Simulation summary

Mg2NiO3 in P-3m1, trigonal, (11-20)-oriented surface, d_slab = 7.5 Å by r²SCAN+rVV10 => ionization potential 4.10 eV
AgSbSe in Pnma, orthorhombic, (010)-oriented surface, d_slab = 6.4 Å by PET-OMAD-S+D3(BJ) (machine-learned potential) => surface energy 0.49 J/m²
Br4Cl2Rb2Te in I4/m, tetragonal, Sb substitutional on Te (Sb_Te), 1 in every 4 substituted by rMS-RPBEl (remark: doubtful: it includes the strain energy of another functional's geometry) => substitution energy -0.40 eV
InSn3Bi in P21/m, (001) surface, 8.7 Å film by GGA-PBEsol => work function 4.19 eV
O4Sn2Ti in P4_2/mbc, tetragonal by HSE => lattice constant a 8.540 Å, lattice constant c 5.914 Å [experiment: a = 8.492, c = 5.923 Å (X-ray diffraction)]
CrCu2S8Ti3 in R-3m, rhombohedral by r²SCAN+rVV10 (remark: not the ground state; doubtful) => spin polarisation near the Fermi level -19.69 %
HfGaAlTl in F222 by LDA => density of states within about 0.4 eV of the Fermi level 0.287 states/eV per atom
Lu6O12Ru in R-3, rhombohedral, neutral Li interstitial defect (Li_i), 38-atom simulation cell by AM05 => density of states within about 0.4 eV of the Fermi level 0.254 states/eV per atom, spin polarisation near the Fermi level 65.40 %, net spin moment of the cell 5.007 μB, largest spin moment on one atom 1.689 μB